Simulation summary

DFT (r2SCAN) predicts that Ga3PAs2 (P3m1) (-0.75% biaxial strain in the (0001) plane ({111} of the parent cubic lattice)) has a calculated widest gap near the Fermi level of 1.107 eV and a calculated gap between filled and empty levels of 1.107 eV.
DFT (PBEsol) gives P on the S site in zinc-blende cadmium monosulfide (1 of 16 replaced) a calculated widest gap near the Fermi level of 1.041 eV and a calculated gap between filled and empty levels of 0.000 eV. Measurements on undoped CdS (F-43m) find a band gap of 2.5 eV.
DFT (PBEsol) predicts that a neutral C vacancy (next to 1 Si and 3 Ti) in TiSiC2 (R3m) (28-atom cell) has a calculated widest gap near the Fermi level of 0.469 eV and a calculated gap between filled and empty levels of 0.152 eV.
hybrid DFT (HSE06) predicts that Fe substituting for Co in Ba2CoO4 (Pnma) (1 in 4) (remark: not the ground state) has a calculated widest gap near the Fermi level of 2.205 eV, a calculated gap between filled and empty levels of 2.205 eV, a net spin moment of the cell of 19 μB and a largest spin moment on one atom of 3.037 μB.
DFT-LDA gives Se substituting for Te in MgCdTe2 (P-4m2) (1 in 16) a calculated widest gap near the Fermi level of 1.128 eV and a calculated gap between filled and empty levels of 1.128 eV.
HSE03 gives Al substituting for Si in GeSiO4 (Cc) (25% Al) a calculated widest gap near the Fermi level of 4.827 eV, a calculated gap between filled and empty levels of 0.277 eV, a net spin moment of the cell of 1 μB and a largest spin moment on one atom of 0.294 μB.
PW91 gives O substituting for F (1-fold site) in a sheet of VF4 (12.5% O) a calculated widest gap near the Fermi level of 1.544 eV and a calculated gap between filled and empty levels of 0.395 eV.
HSEsol gives rutile (titanium(IV) oxide) a calculated widest gap near the Fermi level of 3.277 eV and a calculated gap between filled and empty levels of 3.277 eV. In experiments on it, the band gap is 3.05 eV (rutile, 298 K).
r2SCAN+D3(BJ) gives neutral antisite Al on the In sublattice in InAl2N3 (Cmc2_1) (48-atom supercell) a calculated widest gap near the Fermi level of 2.658 eV and a calculated gap between filled and empty levels of 2.658 eV.
DFT (PBE) gives Nb on the Ti site (site 1 of 2) in Ti3HfO8 (C222) (1 of 9 replaced) a calculated widest gap near the Fermi level of 2.381 eV and a calculated gap between filled and empty levels of 0.000 eV.
optB88-vdW predicts that a neutral native Se interstitial in Cu2BaSe2 (I4/mmm) (25-atom supercell) has a calculated widest gap near the Fermi level of 0.528 eV and a calculated gap between filled and empty levels of 0.528 eV. When undoped Cu2BaSe2 (Pnma) is measured, the band gap is 1.8 eV (powder, 295 K, diffuse reflectance).
HSE06@PBE gives K2NaAlF6 (Fm-3m) a calculated widest gap near the Fermi level of 9.522 eV and a calculated gap between filled and empty levels of 9.522 eV.
DFT (PBE) gives SnPbSTe (R3m) a calculated widest gap near the Fermi level of 0.302 eV and a calculated gap between filled and empty levels of 0.302 eV.
DFT (r2SCAN) predicts that Na2Ti3Cl8 (R3m) has a calculated widest gap near the Fermi level of 0.603 eV and a calculated gap between filled and empty levels of 0.603 eV.
DFT (r2SCAN) predicts that N substituting for O (next to 3 Mg and 2 Zn) in MgZnO2 (P-6m2) (12.5% N) has a calculated widest gap near the Fermi level of 0.741 eV and a calculated gap between filled and empty levels of 0.272 eV. In experiments on MgZnO2 (alloy, P63mc), the band gap is 4.5 eV (film).
hybrid DFT (HSE06) predicts that a neutral Mg vacancy (site 2 of 3) in Mg3Al2O6 (R3m) (44-atom cell) has a calculated widest gap near the Fermi level of 3.153 eV, a calculated gap between filled and empty levels of 0.967 eV, a net spin moment of the cell of 2 μB and a largest spin moment on one atom of 0.539 μB.
revTPSS gives a neutral Si vacancy in tetragonal SiS2 (I-42d) (24-atom cell) a calculated widest gap near the Fermi level of 2.233 eV and a calculated gap between filled and empty levels of 2.233 eV.
PBE0 gives PbSiC2 (P-4m2) a calculated widest gap near the Fermi level of 2.547 eV and a calculated gap between filled and empty levels of 2.547 eV.
DFT (PBEsol) predicts that As on the P site in zircon-type scandium(III) phosphate (I4_1/amd) (1 of 6 replaced) has a calculated widest gap near the Fermi level of 4.226 eV and a calculated gap between filled and empty levels of 4.226 eV. In the lab, undoped ScPO4 (I41/amd) shows an optical gap of 7.5 eV (powder, exciton peak in VUV luminescence excitation spectrum).
rev-vdW-DF2 predicts that Sb on the Te site (6-fold site) in GeBi2Te4 (R-3m) (1 of 16 replaced) has a calculated widest gap near the Fermi level of 0.523 eV and a calculated gap between filled and empty levels of 0.000 eV. When undoped GeBi2Te4 (R-3m) is measured, the band gap is 0.2 eV.
DFT (PBE) gives a neutral H interstitial defect in beta-gallium mononitride (32-atom supercell) a calculated widest gap near the Fermi level of 1.510 eV and a calculated gap between filled and empty levels of 0.000 eV. As measured, undoped GaN (cubic, F-43m) has a band gap of 3.3 eV.
GFN1-xTB (tight binding) gives P on the S site (site 3 of 3) in Mo4S3Se5 (P3m1) (1 of 9 replaced) (remark: doubtful: it relaxed to a cell whose proportions differ from the given one's by over 8%) a calculated widest gap near the Fermi level of 0.350 eV and a calculated gap between filled and empty levels of 0.000 eV.
r2SCAN+D3(BJ)-ATM predicts that Zn2MgTe3 (Pmm2) has a calculated widest gap near the Fermi level of 1.878 eV and a calculated gap between filled and empty levels of 1.878 eV.
DFT (r2SCAN) predicts that a neutral Mg vacancy (site 3 of 4) in Mg4CdSe5 (Cm) (30-atom cell) has a calculated widest gap near the Fermi level of 2.183 eV and a calculated gap between filled and empty levels of 0.000 eV.
DFT (r2SCAN) predicts that a neutral Ca vacancy in CaSrAsI (Pmm2) (32-atom supercell) has a calculated widest gap near the Fermi level of 1.134 eV and a calculated gap between filled and empty levels of 1.134 eV.
HSE03 gives Zr on the Hf site (next to 6 Se) in HfSSe (P-3m1) (1 of 8 replaced) a calculated widest gap near the Fermi level of 0.611 eV and a calculated gap between filled and empty levels of 0.611 eV.
B3LYP gives a neutral I vacancy in NiMnCs2I6 (P-3m1) (30-atom supercell) (remark: doubtful) a calculated widest gap near the Fermi level of 1.309 eV.
revPBE predicts that Ba on the K site in KO3Cl phase II (R3m) (1 of 7 replaced) has a calculated widest gap near the Fermi level of 4.625 eV and a calculated gap between filled and empty levels of 0.000 eV. As measured, undoped KO3Cl (P21/m) has a band gap of 8.0 eV (reflection and photoemission yield spectra).
HSE06+D3(BJ) predicts that a neutral Se vacancy (site 1 of 3) in Al4Se3S (P3m1) (32-atom supercell) has a calculated widest gap near the Fermi level of 1.299 eV and a calculated gap between filled and empty levels of 1.299 eV.
WC gives Mg3CaH8 (Immm) a calculated widest gap near the Fermi level of 2.560 eV and a calculated gap between filled and empty levels of 2.560 eV.
DFT (PBEsol) predicts that Cs3BrI2 (Cmmm) has a calculated widest gap near the Fermi level of 3.794 eV and a calculated gap between filled and empty levels of 3.794 eV.
DFT (PBE) gives a neutral O interstitial defect in boron subphosphide (R-3m) (28-atom supercell) a calculated widest gap near the Fermi level of 2.255 eV and a calculated gap between filled and empty levels of 2.255 eV. Experiment gives undoped B6P (R-3m) a band gap of 3.3 eV (300 K, indirect).